DFT results

With PBE, we obtain for K2TaNbO6 (space group Pmm2) (1 + 1 superlattice) an average distance from Ta to its 6 nearest neighbors of 2.027 Å.
With PBE, we obtain for ordered NiSe₀.₅Te₀.₅ (space group P-6m2) a density of states within about 0.4 eV of the Fermi energy of 0.697 states/eV per atom.
With PBE, we obtain for full-Heusler Co₂FeGe a ΔH_f of -0.16 eV/atom. In experiments on it, the formation enthalpy is -46 kJ/mol (give or take 0.022, at 298 K, by direct synthesis calorimetry).
With PBE, we obtain for Y₄AlInN₆ (space group Pmmn) (2/2 superlattice) a ΔH_f of -1.16 eV/atom.
With PET-MAD-S 1.6 (machine-learned potential), we obtain for CdMgZn₂Se₂S₂ (space group Cmm2) (1/1 superlattice) a B_0 of 60 GPa.
Calculations on a two-dimensional crystal of SbNbC₂ (double layer, interlayer rotation 180°, Sb–Sb eclipsed across the interface) with HSE03 (remark: doubtful) yield a VBM depth below vacuum of 5.95 eV.
With r²SCAN, we obtain for CoPdNi₂Ge₂Si₂ (space group Pmm2) (1/1 superlattice) a ΔH_f of -0.24 eV/atom.
Calculations on W3Re (space group P42/mmc) with MACE-MPA-0 (machine-learned potential) yield a mean atomic volume of 16.0 Å^3/atom.
Calculations on a two-dimensional crystal of Bi₂SeTe₂ with PBE+D3(BJ) yield a calculated direct gap E_g,dir of 1.309 eV.
Calculations on SnGeSeTe (space group Pmc2₁) with r²SCAN yield a directional harmonic mean hole mass ⟨1/m_h*⟩⁻¹ of 0.310 mₑ.
Calculations on AgGaSeTe (space group P3m1) with PBEsol yield a density of states within about 0.4 eV of the Fermi energy of 0.368 states/eV per atom.
Calculations on AlGaCO (space group P3m1) (3/3 superlattice) with PBEsol yield a mean atomic volume of 11.9 Å^3/atom.
Calculations on ordered AlAs₀.₅P₀.₅ (space group P-4m2) with GW (G0W0@PBE) yield a calculated E_gap of 2.12 eV.
With PBE+D3(BJ), we obtain for a two-dimensional crystal of SnSe₂ (parallel-stacked bilayer, Se on top of Sn) a calculated E_gap of 0.47 eV.
With SevenNet-l3i5 (machine-learned potential), we obtain for Ga₂AlBN₂As₂ (space group Pm) (1/1 superlattice) a mean atomic volume of 15.0 Å^3/atom.
With PBE+D3(BJ), we obtain for a sheet of YCl (two layers, parallel, Cl over Y) an interlayer binding energy E_b of the two sheets of 0.232 J m⁻².
With PBEsol, we obtain for KLaSb (space group Imm2) a calculated E_gap of 0.00 eV.
Calculations on a two-dimensional crystal of Tl₂O (bilayer, 180° twist, Tl above subsurface Tl) with r²SCAN yield an electron affinity of 3.82 eV.
With LDA, we obtain for CdZnO2 (space group P-4m2) a ΔH_f of -1.44 eV/atom.
Calculations on a two-dimensional crystal of Bi₂Se₂Te (bilayer, 180° twist, Se on top of Te) with LDA yield a VBM depth below vacuum of 5.82 eV.
Calculations on ordered Si₀.₅Ge₀.₅O₂ (space group F-43m) (1/1 superlattice) with PET-OMat-S (machine-learned potential) yield a mean atomic volume of 19.2 Å^3/atom.
With r2SCAN+rVV10, we obtain for a two-dimensional crystal of WSSe (bilayer, 180° twist, S on top of W) (remark: doubtful) a VBM depth below vacuum of 4.53 eV.
With LDA, we obtain for CdHgZn₂S₂Se₂ (space group P3m1) (1/1 superlattice) (remark: doubtful: it includes the strain energy of another functional's geometry) a ΔH_f of -0.57 eV/atom.
With PBEsol, we obtain for Cd₃ZnS₂TeSe (space group Pm) (1/1 superlattice) a calculated E_gap of 0.00 eV.